{"formula": "CsNaS", "sg": "P4/nmm", "xc": "GGA-PBE", "volume [Å³/atom]": 31.1, "experiment": "volume = 30.43 Å³/atom (diffraction)"}
{"formula": "Hf3SnS8", "sg": "I-42m", "xc": "GGA-PBEsol", "energy of formation [eV/atom]": -1.16}
{"formula": "ZnHfO3", "sg": "Cm", "xc": "RPBE", "mean electron mass [m_e]": 0.39}
{"formula": "Ga2AlPAs2", "sg": "P3m1", "case": "under biaxial strain of -1% in the (0001) plane", "xc": "GW (G0W0@PBE)", "computed band gap [eV]": 1.62}
{"formula": "MoReS4", "sg": "P-6m2", "case": "at 1 GPa", "xc": "rev-vdW-DF2", "density of states within about 0.2 eV of the Fermi level [states/eV per atom]": 0.588, "largest spin moment on one atom [μB]": 0.000}
{"formula": "GeSi5N8", "sg": "Pm", "case": "under biaxial strain of -2.4% in the (010) plane", "xc": "GFN1-xTB (tight binding)", "volume [Å³/atom]": 11.2}
{"formula": "Bi2RuFeO6", "sg": "R3", "case": "+1.6% uniaxial strain along [0001]", "xc": "GGA-PBEsol", "density of states within about 0.2 eV of the Fermi level [states/eV per atom]": 0.651, "spin polarisation near the Fermi level [%]": -2.80, "largest spin moment on one atom [μB]": 3.627}
{"formula": "WSSe", "case": "freestanding sheet, biaxially strained in plane by +1%", "xc": "HSE06 hybrid DFT", "computed smallest direct gap [eV]": 2.028}